{"compound": "tetragonal BaRuGa6", "space_group": "P4/mmm, tetragonal", "method": "r2SCAN", "volume [Å³ per atom]": 20}
{"compound": "orthorhombic TiMo3Se6Te2", "space_group": "Imm2, orthorhombic", "system": "at 8 GPa", "method": "r2SCAN+D3(BJ)", "density of states within about 0.4 eV of the Fermi level [states/eV per atom]": 0.361}
{"compound": "triclinic SeS", "space_group": "P1, triclinic", "system": "at 1.5 GPa", "method": "HSE06+D3", "volume [Å³ per atom]": 25}
{"compound": "trigonal V2MoO6", "space_group": "P-31m, trigonal", "system": "(0001) plane strained biaxially by +3.6%, remaining dimensions unchanged", "method": "HSE06", "calculated band gap [eV]": 0.0}
{"compound": "monoclinic C10H2I2O2S2", "space_group": "P21/c, monoclinic", "system": "at 6 GPa", "method": "HSE12", "calculated smallest direct gap [eV]": 0.918, "hole mass (harmonic mean over directions) [m_e]": 1.050}
{"compound": "tetragonal TiMo5Ge2", "space_group": "P-4m2, tetragonal", "method": "PBEsol", "formation energy [eV per atom]": -0.3}
{"compound": "orthorhombic Sr3GeO", "space_group": "Pnma, orthorhombic", "system": "ε_[010] = +1.2%, uniaxial", "observed": "unstrained Sr3GeO (Pnma): volume 25.73 Å³/atom (diffraction)", "method": "r2SCAN", "volume [Å³ per atom]": 26}
{"compound": "rhombohedral W3Se4", "space_group": "R-3, rhombohedral", "method": "GFN1-xTB (tight binding)", "lowest optical phonon at the zone centre (negative if imaginary) [cm⁻¹]": 66.34}